Within DFT (r2SCAN), the (101) Co₃ErSi₂ surface [Imma, #74] (another cut, no spin) is found to have a specific surface energy of 2.27 J/m2. Mg₈N₆Zn [P6₃/mcm, #193] was studied in DFT (r2SCAN), where its net magnetic moment μ equals 0.00 μB per atom. GeO₄Si [I4̄, #82] was studied in DFT (r2SCAN), where its net magnetic moment μ equals 0.00 μB per atom. Measurements on ZrO (Fm-3m) find a volume of 12.33 Å³/atom (diffraction). rock-salt ZrO [Fm-3m] was studied in DFT (r2SCAN), where its mean atomic volume equals 12.0 Å^3/atom. Within DFT (r2SCAN), the (110) Ir₅Si₄ surface [P1̄, #2] is found to have a specific surface energy of 1.77 J/m2. Within DFT (r2SCAN), MgCuGa2 [Cmcm] is found to have a compression modulus of 85 GPa. Cu₂NbO₅Tl [P4mm, #99] was studied in a learned potential, on a structure that the potential relaxed and DFT didn't, where its equilibrium volume V_0 from ML force field relaxation only (no DFT relaxation) equals 14.70 Å^3/atom, its ΔE_f with both energy and relaxation from an ML potential instead of DFT equals -1.427 eV per atom and its MLIP energy above competing phases (MLIP-relaxed structure, no DFT relaxation) equals 176 meV/atom. SbSi₂Y₂ [R3̄m, #166] was studied in DFT (r2SCAN), where its mean atomic volume equals 23.1 Å^3/atom. Rb2Ge2SiO7 [P21] was studied in r2SCAN+rVV10, where its ρ equals 4.01 g/cm³, its energy above the convex hull of competing phases equals 42 meV/atom and its crystal binding energy relative to isolated atoms equals 5.11 eV per atom. Hᵢ in B₂O₇Si₂ [P2₁/c, #14] was studied in DFT (r2SCAN), where its E_bind (single H interstitial) equals -3.02 eV, its effective volume of one added hydrogen atom equals 7.7 Å3 and its change in total magnetic moment of the cell on adding one H atom equals 1 μB. As_Se in sulvanite-type Cu₃Se₄Ta was studied in the study of a defect (r2SCAN, against HSE06's band edges), where its defect formation energy E_f (E_F at midgap, most favorable chemical potentials) equals 0.63 eV. Within DFT-LDA, the (10-11) surface of La2Pt6Si [R-3m] is found to have a specific surface energy of 1.45 J/m2.